## FeCoNi (space group Imm2), (100)-oriented surface, 4.9 Å film
RPBE results
calculated band gap: 0.00 eV

## Na<sub>6</sub>S<sub>5</sub>O (space group P3), Li incorporated on the Na sublattice (9-fold site), 1 in 18
DFT (PBEsol) results
substitution energy: -0.17 eV

## Hf2ZrC3 (space group Immm), (001) surface, 14.6 Å film
DFT (LDA) results
surface energy: 4.08 J/m2

## HfZr<sub>2</sub>N<sub>3</sub> (space group Immm), (001)-oriented surface, 4.8 Å film
vdW-DF-cx results
density of states within about 0.2 eV of the Fermi level: 0.623 states/eV per atom

## In<sub>4</sub>P<sub>3</sub>As (space group R3m), Sn incorporated on the In sublattice (site 3 of 4), 1 in 16
DFT (PBE) results
remark: doubtful: it includes the strain energy of another functional's geometry
substitution energy: 0.90 eV

## Re3Ni (space group P63/mmc), (0001) surface, 6.6 Å film
optB88-vdW results
density of states within about 0.2 eV of the Fermi level: 1.004 states/eV per atom

## Nb<sub>2</sub>CN (space group R-3m), (10-10)-oriented surface, 4.5 Å film
DFT (PBEsol) results
density of states within about 0.2 eV of the Fermi level: 0.645 states/eV per atom

## rutile magnesium difluoride, (001)-oriented surface, 7.5 Å film
DFT (r2SCAN) results
calculated band gap: 6.89 eV
observed: bulk MgF2 (P42/mnm): band gap = 12.4 eV (reflectance)

## bcc wolfram, (111)-oriented surface, 10.9 Å film
r2SCAN+rVV10 results
density of states within about 0.2 eV of the Fermi level: 0.459 states/eV per atom

## Si3C (space group P3m1), (11-20) surface, 6.8 Å film
PBE+D3(BJ) results
ionization potential: 4.85 eV

## Li<sub>4</sub>NaAg<sub>3</sub>S<sub>4</sub> (space group P-43m)
DFT (r2SCAN) results
remark: doubtful: it includes the strain energy of another functional's geometry
formation energy: -0.91 eV/atom

## NaCs2SbCl6 (space group P4/mmm)
DFT (PBEsol) results
volume: 30.7 Å³/atom

## LaB6 (space group Pm-3m), neutral B interstitial, 28-atom cell
DFT (LDA) results
density of states within about 0.4 eV of the Fermi level: 0.127 states/eV per atom

## Fe<sub>2</sub>CoNi (space group P4/mmm), (110)-oriented surface, 6.0 Å film
EAM (force field) results
surface energy: 1.67 J/m2

## NiAgIn (space group P3m1), (11-20)-oriented surface, 4.4 Å film
DFT (LDA) results
remark: doubtful: it includes the strain energy of another functional's geometry
surface energy: 1.36 J/m2

## AgPt<sub>3</sub>Au<sub>2</sub> (space group C2), (100)-oriented surface, 9.3 Å film
DFT (r2SCAN) results
surface energy: 1.21 J/m2